K<sub>3</sub>NbSe<sub>4</sub> in R3c | PET-OMat-S (machine-learned potential) | volume: 34.0 Å³ per atom
Ti2Sn in P63/mmc | PET-OMAD-S (machine-learned potential) | volume: 17.7 Å³ per atom [lab value: volume 17.81 Å³/atom (diffraction)]
Ba<sub>4</sub>HfZrPb<sub>2</sub>O<sub>12</sub> in I4/mmm | PBEsol | volume: 15.1 Å³ per atom
KHInBP<sub>2</sub>O<sub>9</sub> in P-1 | PBE | volume: 12.6 Å³ per atom